{"formula": "CdMnSSe", "sg": "P3m1", "case": "FM state", "xc": "PBE", "bulk modulus [GPa]": 51}
{"formula": "rock-salt scandium monophosphide", "sg": "Fm3̄m", "xc": "LDA", "bulk modulus [GPa]": 111}
{"formula": "Hf₃Nb₂Mo₃N₈ (hafnium niobium molybdenum nitride)", "sg": "Pm", "xc": "PET-OMat-S (machine-learned potential)", "bulk modulus [GPa]": 267}
{"formula": "Li₄SrSe₂Br₂", "sg": "P4/mmm", "xc": "PET-MAD-S 1.6 (machine-learned potential)", "bulk modulus [GPa]": 25}
{"formula": "CdHgZnSe₃ (cadmium mercury zinc selenide)", "sg": "P3m1", "xc": "PBE+D3(BJ)", "bulk modulus [GPa]": 53}
{"formula": "Hf₂ZrCN₂", "sg": "C2/m", "case": "C2/m-ordered", "xc": "PET-OMat-S (machine-learned potential)", "bulk modulus [GPa]": 238}
{"formula": "CaV2O6", "sg": "Fm-3m", "case": "on the lattice of CaTa2O6", "experimental value": "CaV2O6 (C2/m): bulk modulus = 49.1 GPa (powder, high-pressure synchrotron X-ray diffraction)", "xc": "SevenNet-0 (machine-learned potential)", "bulk modulus [GPa]": 96}
{"formula": "NbZrSnO₆ (niobium zirconium tin oxide)", "sg": "P3m1", "xc": "MACE-MPA-0 (machine-learned potential)", "bulk modulus [GPa]": 143}